DFT results

Calculations on layered Ti3Li2O7 with HSE06 yield a calculated least direct gap of 4.89 eV, a density of 3.44 g/cm³ and an energy above competing phases of 16 meV/atom.
Calculations on Bi4Te3S3 (space group R3m) with HSE06 yield a calculated least direct gap of 0.74 eV. In experiments on Bi2Te1.5S1.5 (alloy, R-3m), the band gap is 0.2 eV (ARPES at 10-80 K).
With HSE06, we obtain for Cu2HgGeTeSe3 (space group Cm) a calculated least direct gap of 0.48 eV, a density of 6.41 g/cm³ and an energy above competing phases of 16 meV/atom.
With HSE06, we obtain for SiSe2 (space group P-3m1) a calculated least direct gap of 1.78 eV.
With HSE06, we obtain for Zn3Rb2F8 (space group R-3m) a calculated least direct gap of 6.54 eV.
With HSE06, we obtain for HgCd2Te3 (space group Cc) a calculated least direct gap of 1.01 eV.
With HSE06, we obtain for YK3Si2O7 (space group P63/mmc) a calculated least direct gap of 5.18 eV.
With r²SCAN, we obtain for InBF4 (space group Pnma) a calculated least direct gap of 4.69 eV.
Calculations on SnMg2GeN4 (space group Pmn21) with HSE06 yield a calculated least direct gap of 2.76 eV and a calculated band gap with spin-orbit coupling of 2.76 eV.
With HSE06, we obtain for LiScTeSe (space group P3m1) a calculated least direct gap of 2.37 eV and a calculated band gap with spin-orbit coupling of 1.53 eV.
With HSE06, we obtain for Ga3InSe4 (space group P3m1) a calculated least direct gap of 1.56 eV.
With HSE06, we obtain for tetradymite-type Sb2Te2Se (space group R-3m) a calculated least direct gap of 0.70 eV and a calculated band gap with spin-orbit coupling of 0.41 eV. In experiments on it, the band gap is 0.34 eV (296 K, optical transmission).
Calculations on MnZr3P8O28 (space group P1) with HSEsol yield a calculated least direct gap of 3.63 eV, a density of 3.08 g/cm³ and an energy above competing phases of 35 meV/atom.
With HSE06, we obtain for Cd2Ge2As3P (space group C2) a calculated least direct gap of 0.73 eV, a density of 5.29 g/cm³ and an energy above competing phases of 3 meV/atom.
With HSE06, we obtain for AlGaO3 (space group Pna21) a calculated least direct gap of 5.52 eV. In experiments on AlGaO3 (alloy, R-3c), the band gap is 6.45 eV (film, XPS energy-loss onset).
With HSE06, we obtain for SnHfSrBaO6 (space group F-43m) a calculated least direct gap of 5.87 eV, a calculated band gap with spin-orbit coupling of 5.86 eV, a density of 7.36 g/cm³ and an energy above competing phases of 19 meV/atom.